Simulation summary

AgBS2, (001)-oriented film, thickness ≈ 9 Å, indices referred to the ordered cell, Se substituted for the outermost S by TASK → IP 6.16 eV
SbScSe3, Cd-on-Sb substitution (Cd(Sb)) in a sheet, 1/4 substitution by PBEsol (remark: doubtful) → work function 5.99 eV
Fe7Rh in Im-3m by LDA → density of states N(E) averaged over approximately EF ± 0.4 eV 0.985 states/eV per atom, spin polarization around the Fermi energy 11.39 %, maximum atom-resolved spin moment 2.484 Bohr magnetons
Cl17PW6 in Imm2 by optB88-vdW → calculated largest energy gap near the Fermi level 0.329 eV, calculated gap between the highest occupied and lowest unoccupied levels 0.000 eV
Mo7Pt3W2 in Pm, neutral Pt antisite on the W site (Pt(W)), supercell of 24 atoms by HSE06 → density of states N(E) averaged over approximately EF ± 0.4 eV 0.594 states/eV per atom
K2SeSnTe in P21/m by PBEsol → CBM effective mass 0.33 m_0
As5LaY4(1 1 0) in C2/m, film thickness 7.8 Å by r2SCAN → E_surf 1.48 J m⁻²
CoPt in P4/nmm by MACE-MPA-0 (machine-learned potential) → E_f -0.05 eV/atom; vs measured: CoPt (P4/mmm): formation enthalpy -25 kJ/mol, or -0.13 eV/atom (thermochemical compilation)
As3Cd2SbSn2 in C2, P-on-As substitution (P(As)) (site 1 of 2), 1/12 substitution by HISS+SOC → calculated largest energy gap near the Fermi level 0.328 eV, calculated gap between the highest occupied and lowest unoccupied levels 0.328 eV
Ni2PdSn4 in C2/m by r2SCAN → lattice constant a 12.48 Å, b-axis length 4.125 Å, c-axis length 5.264 Å, D_calc 8.850 g/cm^3, mean nearest-neighbour (NN) spacing 2.664 Å, lattice angle β of the conventional cell 104.7 °
AgInZn in P3m1, neutral In vacancy (V(In)), supercell size: 27 atoms, reference: pure elements by r2SCAN → E_form 0.29 eV
In4MgNi2 in R-3m by WC (remark: doubtful: it includes the strain energy of another functional's geometry) → E_f -0.05 eV/atom